First-principles data

YBiO$_4$ (P4/nbm) by hybrid DFT (HSE06) → calculated E$_g$ (direct) 2.57 eV, calculated band gap including spin-orbit coupling 2.58 eV, ρ 7.71 g/cc, energy relative to competing phases 24 meV/atom
indium(III) tungstate (In$_2$W$_3$O$_{12}$) (Ia$\bar{3}$d) by hybrid DFT (HSE06) → calculated E$_g$ (direct) 5.81 eV
Li$_2$MgHf$_2$N$_4$ (R$\bar{3}$m) by hybrid DFT (HSE06) → calculated E$_g$ (direct) 3.57 eV, calculated band gap including spin-orbit coupling 2.50 eV
spinel zinc gallium oxide by hybrid DFT (HSE06) → calculated E$_g$ (direct) 4.61 eV
Al$_8$OsW$_{11}$O$_{48}$ (P2) by hybrid DFT (HSE06) → calculated E$_g$ (direct) 2.51 eV, calculated band gap including spin-orbit coupling 2.51 eV
TlGaI$_4$ (P2$_1$/c) by hybrid DFT (HSE06) → calculated E$_g$ (direct) 3.46 eV, calculated band gap including spin-orbit coupling 3.17 eV
CsSr$_3$Mg$_7$Al$_9$N$_{16}$ (P1) by hybrid DFT (HSE06) → calculated E$_g$ (direct) 3.96 eV
BeWN2 (P63mc) by hybrid DFT (HSE06) → calculated E$_g$ (direct) 2.02 eV
K2CdOsO6 (Fm-3m) by hybrid DFT (HSE06) → calculated E$_g$ (direct) 2.42 eV
KCuO (Ibca) by hybrid DFT (HSE06) → calculated E$_g$ (direct) 3.35 eV, ρ 3.30 g/cc [experiment: KCuO (KAgO type, I-4m2): density = 3.32 g/cm³ (X-ray density)]
Pb$_3$Ti$_2$W$_2$O$_{13}$ (Fmm2) by hybrid DFT (HSE06) → calculated E$_g$ (direct) 2.26 eV, calculated band gap including spin-orbit coupling 1.75 eV
Li$_2$Ca$_5$(CO$_3$)$_6$·2H$_2$O (P2$_1$/c) by HSE06+D3 → calculated E$_g$ (direct) 7.09 eV, ρ 2.55 g/cc, energy relative to competing phases 21 meV/atom
LiMgAlSi$_3$As$_6$ (P2$_1$) by HSEsol → calculated E$_g$ (direct) 1.63 eV, calculated band gap including spin-orbit coupling 1.58 eV, ρ 3.76 g/cc, energy relative to competing phases 24 meV/atom
TlYSe$_2$ (P$\bar{3}$m1) by HSE06+D3 → calculated E$_g$ (direct) 2.51 eV, calculated band gap including spin-orbit coupling 0.61 eV, ρ 6.70 g/cc, energy relative to competing phases 38 meV/atom [experiment: TlYSe2 (monoclinic): density = 6.34 g/cm³ (X-ray)]
Ba$_2$SrH$_4$Cl$_2$ (I4/mmm) by hybrid DFT (HSE06) → calculated E$_g$ (direct) 4.18 eV, calculated band gap including spin-orbit coupling 3.69 eV
chalcopyrite CuBS$_2$ by hybrid DFT (HSE06) → calculated E$_g$ (direct) 2.76 eV [experiment: optical gap = 3.61 eV (at an unstated temperature, by diffuse reflectance, on a powder)]
Ba$_5$Pa$_4$O$_{15}$ (P$\bar{3}$c1) by hybrid DFT (HSE06) → calculated E$_g$ (direct) 4.60 eV
cobalt sesquioxide (Co$_2$O$_3$) (Cm) by r2SCAN+U+rVV10 → calculated E$_g$ (direct) 0.80 eV
copper aluminum telluride (CuAlTe$_2$) (I$\bar{4}$2d) by r2SCAN+rVV10 → calculated E$_g$ (direct) 1.70 eV [experiment: band gap = 2.18 eV (single crystal, 80 K, absorption edge from transmission and reflection)]
SrNb$_6$O$_{16}$ (Amm2) by hybrid DFT (HSE06) → calculated E$_g$ (direct) 3.79 eV
cuprous hexafluorophosphate (CuPF$_6$) (R$\bar{3}$) by hybrid DFT (HSE06) → calculated E$_g$ (direct) 3.86 eV
MnIn14TcO24 (P-1) by hybrid DFT (HSE06) → calculated E$_g$ (direct) 1.15 eV
Si5O(AsO4)6 (R-3) by hybrid DFT (HSE06) → calculated E$_g$ (direct) 5.86 eV
CsRb5Mg5Br2Cl14 (Cmc21) by hybrid DFT (HSE06) → calculated E$_g$ (direct) 6.12 eV
beryllium aluminum oxide (BeAl$_2$O$_4$) (Fd$\bar{3}$m) by DFT (r2SCAN) → calculated E$_g$ (direct) 7.67 eV [experiment: BeAl2O4 (Pnma): band gap = 9.0 eV (approximate value)]
thorium diphosphate (ThP$_2$O$_7$) (P1) by DFT (r2SCAN) → calculated E$_g$ (direct) 5.91 eV
CsZn4Ga5Te3Se3S6 (P1) by hybrid DFT (HSE06) → calculated E$_g$ (direct) 3.00 eV, calculated band gap including spin-orbit coupling 2.85 eV
RbCoO2 (I-42d) by hybrid DFT (HSE06) → calculated E$_g$ (direct) 2.84 eV, ρ 4.50 g/cc [experiment: RbCoO2 (orthorhombic, Pbca): density = 4.46 g/cm³ (powder, directly measured, not X-ray density)]
AgHgVO$_4$ (P2$_1$/c) by hybrid DFT (HSE06) → calculated E$_g$ (direct) 2.61 eV
α-strontium metasilicate by hybrid DFT (HSE06) → calculated E$_g$ (direct) 6.48 eV
calcium monoaluminate (CaAl$_2$O$_4$) (Pmmn) by hybrid DFT (HSE06) → calculated E$_g$ (direct) 6.42 eV
Rb$_2$BeSiTe$_2$Se$_2$ (Cc) by hybrid DFT (HSE06) → calculated E$_g$ (direct) 2.48 eV